hybrid DFT (HSE06) predicts that carobbiite (potassium fluoride) has a calculated direct gap E_g,dir of 8.359 eV. Experimentally, it has a band gap of 10.8 eV (rock salt, mostly low-temperature values).
WC gives SrGaGeH (P3m1) (+1.5% biaxial strain in the (0001) plane, other dimensions held) (remark: doubtful: the gap is so narrow that the bands may be crossed or inverted) a calculated direct gap E_g,dir of 0.104 eV.
revPBE predicts that dolomite MgCaC2O6 (R-3, no. 148) (-3% equibiaxial strain in (0001)) has a calculated direct gap E_g,dir of 5.476 eV.
PBE0 predicts that indium nitride (-1.2% equibiaxial strain in (0001)) has a calculated direct gap E_g,dir of 1.423 eV. In experiments on unstrained InN (P63mc), the band gap is 0.7 eV (300 K, direct).
HSEsol gives rhombohedral aluminum carbide a calculated direct gap E_g,dir of 2.897 eV.
GW (G0W0@PBE) predicts that tetragonal ordered Mg0.5Hg0.5S (P-4m2, no. 115) (+2% equibiaxial strain in (001)) has a calculated direct gap E_g,dir of 1.964 eV.
PBE0@PBE predicts that hexagonal NbNaS2 (P63/mmc, no. 194) has a calculated direct gap E_g,dir of 2.637 eV.
DFT (PBEsol) predicts that tetragonal AgBaSF (P4/nmm, no. 129) has a calculated direct gap E_g,dir of 1.474 eV.
GW (G0W0@PBE) gives aluminum nitride a calculated direct gap E_g,dir of 5.771 eV. Measurements on it find a band gap of 6.2 eV (wurtzite, 298 K).
HSE06@PBE predicts that beta-lithium antimonide has a calculated direct gap E_g,dir of 3.163 eV. Measurements on Li3Sb (Fm-3m) find a smallest direct gap of 3.1 eV (film, optical).
HSE06@PBE gives cubic boron nitride (F-43m, no. 216) (-4.5% equibiaxial strain in (001)) a calculated direct gap E_g,dir of 10.61 eV. Measurements on BN (hexagonal layered, P63/mmc) find a smallest direct gap of 6.36 eV (film, 300 K, photocurrent excitation spectroscopy).
DFT (r2SCAN) gives rock salt lithium chloride (under an applied pressure of 4 GPa) a calculated direct gap E_g,dir of 7.960 eV. Experiment gives LiCl (NaCl structure, Fm-3m) at ambient pressure a band gap of 9.4 eV.
GW (G0W0@PBE) predicts that cadmium telluride (-1% [111] uniaxial strain) has a calculated direct gap E_g,dir of 1.353 eV. Experimentally, unstrained CdTe (F-43m) has a band gap of 1.56 eV (bulk).
hybrid DFT (HSE06) predicts that tetragonal titanium orthosilicate (I-4m2, no. 119) (+2.4% [110] uniaxial strain) has a calculated direct gap E_g,dir of 3.846 eV.
GW (G0W0@PBE) gives antifluorite Li2S (Fm-3m) (+3% shear strain between [110] and [001]) a calculated direct gap E_g,dir of 5.994 eV.
HSE06@PBE predicts that KLaO2 (R-3m) has a calculated direct gap E_g,dir of 5.375 eV.